compound	symmetry	method	result	experimental value
ordered BeSe₀.₅S₀.₅	P4̄m2	HSE06	calculated smallest valence-to-conduction band separation at the same k-point 3.63 eV	-
CaV₂O₆	C2/m	HSE06	calculated smallest valence-to-conduction band separation at the same k-point 4.24 eV	-
SrMg₂P₂	P3̄m1	HSE06	calculated smallest valence-to-conduction band separation at the same k-point 2.99 eV	-
Sc₃GaO₆	Ia3̄	HSE06	calculated smallest valence-to-conduction band separation at the same k-point 4.41 eV	-
cubic LaAlO₃	-	HSE06	calculated smallest valence-to-conduction band separation at the same k-point 5.02 eV; calculated band gap with SOC 4.86 eV	LaAlO3 (R-3c): band gap 5.6 eV (single crystal, optical measurement); LaAlO3 (amorphous): band gap 5.6 eV
ThOSe	P4/nmm	HSE06	calculated smallest valence-to-conduction band separation at the same k-point 1.61 eV	band gap 1.65 eV (single crystal, single-crystal optical absorption)
Mn₂GeO₆	P3̄1m	HSE06	calculated smallest valence-to-conduction band separation at the same k-point 3.03 eV	-
In₄Se₃	Pnnm	HSE06	calculated smallest valence-to-conduction band separation at the same k-point 0.69 eV	band gap 0.65 eV
Y₃O₄Cl	Cmcm	HSE06	calculated smallest valence-to-conduction band separation at the same k-point 5.70 eV; calculated band gap with SOC 5.70 eV	-
Sc₂GeTe₄	C2/m	r²SCAN	calculated smallest valence-to-conduction band separation at the same k-point 0.91 eV	-
Sn2GeSi	I-42d	HSE06	calculated smallest valence-to-conduction band separation at the same k-point 0.59 eV	-
HfGe2O6	C2/c	HSE06	calculated smallest valence-to-conduction band separation at the same k-point 6.00 eV; calculated band gap with SOC 5.99 eV; ρ 5.48 g cm⁻³; formation energy ΔE_cp relative to the most competing phases 25 meV atom⁻¹	-
HgCd₂Se₃	Cc	HSE06	calculated smallest valence-to-conduction band separation at the same k-point 0.93 eV	-
Li3ScBr6	C2	HSE06	calculated smallest valence-to-conduction band separation at the same k-point 4.74 eV; calculated band gap with SOC 4.51 eV; ρ 3.44 g cm⁻³; formation energy ΔE_cp relative to the most competing phases 18 meV atom⁻¹	-
rock salt PbTe	Fm3̄m	HSE06	calculated smallest valence-to-conduction band separation at the same k-point 1.15 eV	smallest direct gap 0.32 eV (rocksalt, 300 K)
Sr₂YNbO₆	P2₁/c	r2SCAN+rVV10	calculated smallest valence-to-conduction band separation at the same k-point 3.88 eV	band gap 3.9 eV (powder, diffuse reflectance)